Computed values

We ran r²SCAN+rVV10 on ZnSnN2 [P-4m2] and found that its average volume per atom is 13.4 Å3/atom. When Cu₃VSeS₃ [Cmc2₁] is calculated with r²SCAN+rVV10, the average volume per atom is 19.5 Å3/atom. When WSi₁₂As₆ [P-1] is calculated with DFT (r2SCAN), the D_calc is 3.92 g/cm³, the signed distance to the hull of all other phases (positive above) is 340 meV atom⁻¹, the cohesion energy is 4.06 eV atom⁻¹ and the N(E_F) is 0.21 per eV per atom. We ran r²SCAN+D4 on AuSe [C2/m] and found that its average volume per atom is 24.0 Å3/atom. In the lab, AuSe (C2/m) shows a volume of 23.02 Å³/atom (diffraction). When AuRhS₂ [Pmmm] is calculated with DFT (r2SCAN), the average volume per atom is 19.3 Å3/atom. We ran r²SCAN+rVV10 on InGa₂Se₃S [Cc] (non-spin-polarized) and found that its D_calc is 4.81 g/cm³ and its cohesion energy is 3.51 eV atom⁻¹. We ran r²SCAN+U on Cu₂FeAlO₄ [P-3m1] and found that its shear modulus μ is 63 GPa and its E is 169 GPa. We ran r²SCAN-L on Be₅P₄F₁₀ [P-4m2] (element: P) and found that its average ³¹P isotropic shielding is 821 ppm and its spread of ³¹P isotropic shieldings across sites is 0 ppm. We ran DFT (r2SCAN) on MoReB₄ [P-6m2] and found that its magnetic moment is 0.00 μ_B/atom. When YFe₃RhAs₁₂ [R-3] (temperature: 300) is calculated with Boltzmann equation in r²SCAN, the r2SCAN direction-averaged lattice thermal conductivity κ_L at 300 K is 1.75 W/m-K, the lowest directional κ_L at 300 K (r2SCAN, phonon BTE) is 1.72 W/m-K, the max-to-min anisotropy ratio of the phonon thermal conductivity at 300 K from r²SCAN BTE calculations is 1.04, the r2SCAN BTE mode-averaged phonon linewidth normalized by frequency at 300 K is 2.22 % and the relative coherence contribution to the lattice thermal conductivity at 300 K (BTE, r2SCAN) is 16.78 %. We ran r²SCAN+rVV10 on Cs₂HgZn₂SiTe₆ [C2/c] and found that its shear modulus μ is 9 GPa and its E is 24 GPa. When ZrNi2B2C [I4/mmm] is calculated with DFT (r2SCAN), the average volume per atom is 10.1 Å3/atom. When Ag₂InAlTe₄ [I-4] (temperature: 300) is calculated with DFT (r2SCAN), the maximum directional lattice thermal conductivity at 300 K from the Boltzmann transport equation with r2SCAN is 1.62 W/m-K, the average lattice thermal conductivity κ_L at 300 K without isotope scattering (Boltzmann transport equation, r2SCAN) is 1.61 W/m-K, the four-phonon scattering fraction for heat-carrying modes at 300 K from the Boltzmann transport equation with r2SCAN is 25.1 %, the phonon mean free path at 50% cumulative lattice thermal conductivity at 300 K (BTE, r2SCAN) is 106.8 nm, the lattice thermal conductivity along the a axis at 300 K from the Boltzmann transport equation with r2SCAN is 1.62 W/m-K and the κ_lat,b (300 K, BTE, r2SCAN) is 1.62 W/m-K. We ran DFT (r2SCAN) on MgCN₂ (magnesium cyanamide) [R-3m] (carriers: holes, per-atom: 0.05) and found that its r2SCAN-calculated critical temperature for superconductivity at a hole doping level of 0.05 per atom is 0.0 K, its anisotropic T_c at a doping of 0.05 holes per atom (r2SCAN) is 0.0 K, its electron-phonon coupling strength calculated with r2SCAN at a hole concentration of 0.05 per atom is 0.21 and its Allen–Dynes log-average phonon frequency (0.05 holes/atom, r2SCAN) is 29.9 meV. When Ti₂NiSi₂ [C2/m] is calculated with DFT (r2SCAN), the D_calc is 5.06 g/cm³, the signed distance to the hull of all other phases (positive above) is 32 meV atom⁻¹, the cohesion energy is 5.48 eV atom⁻¹ and the N(E_F) is 0.67 per eV per atom. When ordered Cd₀.₅Zn₀.₅Sb [P2₁/c] is calculated with DFT (r2SCAN), the average volume per atom is 26.8 Å3/atom.